Calculated properties

| formula | space group | functional | result | experiment |
|---|---|---|---|---|
| LaFeO4 | I4_1/amd, tetragonal | r2SCAN+U | theoretical min. direct gap 0.77 eV | - |
| NaPbBiSe3 | Pm | HSE06 hybrid DFT | theoretical min. direct gap 0.66 eV | - |
| TeSe2 | C2, monoclinic | r2SCAN+D4 | theoretical min. direct gap 0.92 eV | - |
| FeAsF6 | R3, rhombohedral | r2SCAN+U | theoretical min. direct gap 2.23 eV | - |
| SrZnO2 | Pnma | HSE06 hybrid DFT | theoretical min. direct gap 3.85 eV | SrZnO2 (Pnma): band gap = 3.95 eV (nanostructure, optical absorption edge) |
| NbTe4I | P-1, triclinic | HSE06 hybrid DFT | theoretical min. direct gap 0.79 eV | - |
| Li2ZnSiS4 | Pmn2_1, orthorhombic | HSE06 hybrid DFT | theoretical min. direct gap 4.09 eV | - |
| LiAuTe | Cmcm, orthorhombic | HSE06 hybrid DFT | theoretical min. direct gap 2.53 eV; crystallographic density Dx 6.60 g/cm³; formation energy ΔEcp relative to the most competing phases 53 meV per atom | - |
| KSn3SbTe5 | R3m | HSE06 hybrid DFT | theoretical min. direct gap 0.44 eV | - |
| CsMg2SbH2 | P-3m1, trigonal | r2SCAN+rVV10 | theoretical min. direct gap 2.57 eV | - |
| Zn3In2O6 | R3m, rhombohedral | HSE06 hybrid DFT | theoretical min. direct gap 2.23 eV | Zn3In2O6 (lamellar, wurtzite-type ZnO slabs interspersed with InO3 lamella, R-3m): band gap = 2.6 eV |
| CeCl2F6 | C2, monoclinic | HSE06 hybrid DFT | theoretical min. direct gap 2.69 eV | - |